{"compound": "MnCu", "space_group": "P4/mmm", "method": "WC", "DOS near EF (about ±0.4 eV) [states/eV per atom]": 0.690, "largest local spin magnetic moment μ_spin [Bohr magnetons]": 3.027}
{"compound": "AuPbSb (gold lead antimonide)", "space_group": "F4̄3m", "method": "r2SCAN", "remark": "doubtful", "DOS near EF (about ±0.4 eV) [states/eV per atom]": 0.273}
{"compound": "NiAl2", "space_group": "Fm-3m", "method": "LDA", "remark": "doubtful", "DOS near EF (about ±0.4 eV) [states/eV per atom]": 0.374}
{"compound": "TiCo₂Ge (titanium cobalt germanide)", "space_group": "I4/mmm", "method": "r2SCAN+rVV10", "DOS near EF (about ±0.4 eV) [states/eV per atom]": 0.213, "near-EF spin polarization [%]": 94.32, "largest local spin magnetic moment μ_spin [Bohr magnetons]": 1.179}
{"compound": "intermetallic Nb₄Mo", "space_group": "P1̄", "method": "AM05", "DOS near EF (about ±0.4 eV) [states/eV per atom]": 1.120}
{"compound": "Cu4O3", "space_group": "I41/amd", "method": "PBEsol", "DOS near EF (about ±0.4 eV) [states/eV per atom]": 0.444, "near-EF spin polarization [%]": 3.57, "largest local spin magnetic moment μ_spin [Bohr magnetons]": 0.260, "lab value": "ordered moment = 0.46 μB (single crystal, for Cu, single-crystal neutron diffraction)"}
{"compound": "intermetallic Ti₂Cd", "space_group": "C2/m", "method": "AM05", "remark": "doubtful: the average over energy may be far from the value at the Fermi level itself, and can even change the other way", "DOS near EF (about ±0.4 eV) [states/eV per atom]": 0.780}
{"compound": "TiB (titanium boride)", "space_group": "Pnma", "method": "PBEsol", "DOS near EF (about ±0.4 eV) [states/eV per atom]": 0.542, "GH [GPa]": 199.9, "polycrystalline Young's modulus (Hill) [GPa]": 459.4, "Poisson's ratio νH in the Hill approximation": 0.149, "isotropic aggregate VP [km s⁻¹]": 10.17, "shear sound speed (polycrystalline) [km s⁻¹]": 6.532, "lab value": "Young's modulus = 371 GPa"}
{"compound": "Pb₃Si₄Ge₇", "space_group": "R3m", "system": "on the lattice of Sn3Si4Ge7", "method": "MS1", "DOS near EF (about ±0.4 eV) [states/eV per atom]": 0.146}
{"compound": "Ti₃SnN₂ (titanium tin nitride)", "space_group": "P6₃/mmc", "method": "r2SCAN", "DOS near EF (about ±0.4 eV) [states/eV per atom]": 0.532}
{"compound": "CaPd₂SiAs", "space_group": "Fmm2", "method": "r2SCAN", "DOS near EF (about ±0.4 eV) [states/eV per atom]": 0.431}
{"compound": "Zr6ScGa2N3", "space_group": "C2/m", "method": "LDA", "DOS near EF (about ±0.4 eV) [states/eV per atom]": 0.771}